EAM (force field) predicts that TaCu in R$\bar{3}$m has an average volume per atom of 14.3 Å3/atom.

PBEsol+U gives N substituting for O (next to 3 Mn) in Cd2Mn3O8 in P63mc (1 in 16) (remark: doubtful) a total spin moment per cell of 17 μB and a maximum site-projected spin moment of 3.188 μB.

PBEsol gives In incorporated on the Sn sublattice (InSn) in Au$_{2}$ZnSnTe$_{4}$ in I$\bar{4}$2m (on 1 of 4 sublattice sites) a ΔE$_{sub}$ of -0.48 eV.

LDA gives a sheet of ZrSn$_{2}$S$_{3}$Se$_{3}$ in Cm (1-layer slab) (remark: doubtful) an electron affinity χ of 5.79 eV.

PBE gives the (010) surface of ordered Ta$_{0.25}$Nb$_{0.75}$O$_{2}$ in Cmmm (d$_{slab}$ = 10.5 Å) a DOS within ~0.2 eV of E$_{F}$ of 0.453 states/eV per atom.

HSEsol gives neutral antisite Al on the As sublattice (AlAs) in zinc-blende AlAs in F$\bar{4}$3m (32-atom simulation cell) a calculated widest DOS gap near the Fermi level E$_{F}$ of 0.709 eV, a calculated gap between the highest occupied and lowest unoccupied levels of 0.000 eV and a maximum site-projected spin moment of 0.169 μB. In experiments on undoped AlAs (F-43m), the band gap is 2.16 eV (approximate).

PBE gives Pb4HfZr3O12 in I4mm a calculated band-gap energy of 2.17 eV.

PBEsol predicts that tuite (Ca$_{3}$P$_{2}$O$_{8}$) has an average volume per atom of 11.3 Å3/atom. Experimentally, Ca3P2O8 (R-3m) has a volume of 11.42 Å³/atom (diffraction).

WC predicts that the (110) surface of ordered KBr$_{0.5}$I$_{0.5}$ in P4/mmm (d$_{slab}$ = 11.9 Å) has a VBM depth below vacuum of 5.02 eV.

LDA predicts that a neutral Ge-on-Si antisite (site 2 of 2) in GeSi5N8 in I-4 (28-atom cell, from the pure elements) has a ΔE$_{f}$ of 2.32 eV.

PBEsol+D3(BJ) gives InBPAs in P3m1 a DOS within ~0.2 eV of E$_{F}$ of 0.083 states/eV per atom.

HSE06@PBE predicts that the (001) surface of rock-salt CaSe in Fm$\bar{3}$m (d$_{slab}$ = 11.9 Å) has a VBM depth below vacuum of 5.42 eV.

HSE06@PBE gives a sheet of ordered InBr$_{0.75}$Cl$_{0.25}$ an electron affinity χ of 2.39 eV.

r²SCAN predicts that the (11-20) surface of ZnSnAsSb in R3m (8.5 Å film) has an electron affinity χ of 4.42 eV.

LDA gives the (11$\bar{2}$0) surface of Pt$_{2}$NiCuAl$_{5}$ in P3m1 (d$_{slab}$ = 8.1 Å) (remark: doubtful: it includes the strain energy of another functional's geometry) a γ$_{surf}$ of 1.52 J/m².

MACE-MPA-0 (machine-learned potential) gives a neutral O monovacancy (VO) in cuprite (Cu$_{2}$O) (24-atom cell, O-rich growth conditions) a ΔE$_{f}$ of 2.33 eV.

LDA gives the (010) surface of CuGaSSe in Cc (15.4 Å film) an electron affinity χ of 4.43 eV.

PET-MAD-S 1.6 (machine-learned potential) gives the (110) surface of B2 RuAl (d$_{slab}$ = 6.3 Å) a γ$_{surf}$ of 2.45 J/m².

r²SCAN gives neutral antisite Ge on the Sn sublattice (GeSn) (site 1 of 4) in Sn$_{4}$Ge$_{7}$Si in P3m1 (36-atom simulation cell) an average outward displacement of the defect's nearest neighbors of -0.138 angstrom and a max. displacement of host atoms of 0.166 angstrom.

HSE06 predicts that the (100) surface of ordered In$_{0.8}$Ga$_{0.2}$As in Imm2 (d$_{slab}$ = 8.6 Å) has a calculated band-gap energy of 1.42 eV. Measurements on In0.8Ga0.2As (alloy, F-43m) find a band gap of 0.51 eV (film, 300 K, direct; epitaxial single crystal on (100) GaAs, n = 1e17-1e18 cm-3, electroreflectance).

PBEsol predicts that the (110) surface of Ag$_{3}$Br$_{2}$I in I4/mmm (d$_{slab}$ = 8.7 Å) has a calculated band-gap energy of 0.85 eV.

PBE+D4 predicts that neutral antisite Li on the Hg sublattice (LiHg) in Hg$_{3}$Li in P6$_{3}$/mmc (24-atom simulation cell) has a DOS within ~0.4 eV of E$_{F}$ of 0.306 states/eV per atom.

PBEsol predicts that Na9Cd2Ag16 in Cmmm (close pair) (remark: doubtful) has a binding energy E$_{b}$ of the defect pair (negative for attraction) of 0.042 eV.

LDA+SOC predicts that ordered GeS$_{0.125}$Se$_{0.875}$ in Pm has a calculated widest DOS gap near the Fermi level E$_{F}$ of 0.629 eV and a calculated gap between the highest occupied and lowest unoccupied levels of 0.629 eV.

PBE predicts that ordered TiSi$_{0.5}$Ge$_{0.5}$ in C2/m has a DOS within ~0.2 eV of E$_{F}$ of 0.532 states/eV per atom and a Fermi velocity averaged over the Fermi surface of 3.401 10⁵ m/s.

PBEsol gives ordered Sn$_{0.5}$Si$_{0.5}$O$_{2}$ in P2$_{1}$ a heat of formation of -2.14 eV per atom.

r²SCAN predicts that the α-cadmium sulphate(1 0 0) surface (13.0 Å film) has a γ$_{surf}$ of 0.48 J/m².

rev-vdW-DF2 predicts that a sheet of PbO in Pmn2$_{1}$ (3L) has a cleavage energy E$_{cl}$ of 0.28 J/m².

PBE gives the (001) surface of wolframite-type ScTaO$_{4}$ (d$_{slab}$ = 5.2 Å) an electron affinity χ of 3.86 eV.

PBE predicts that PdNiGe$_{2}$ in Pmc2$_{1}$ (remark: doubtful: it includes the strain energy of another functional's geometry) has a heat of formation of -0.32 eV per atom.

revTPSS predicts that Mo incorporated on the Hf sublattice (MoHf) in HfTa$_{2}$C$_{3}$ in I4/mmm (on 1 of 5 sublattice sites) (remark: doubtful: it includes the strain energy of another functional's geometry) has a ΔE$_{sub}$ of 2.22 eV.

r²SCAN gives a neutral In-on-P antisite in In3AlGa2P3As3 in P31m (36-atom cell, from the pure elements) (remark: doubtful: it includes the strain energy of another functional's geometry) a ΔE$_{f}$ of 2.38 eV.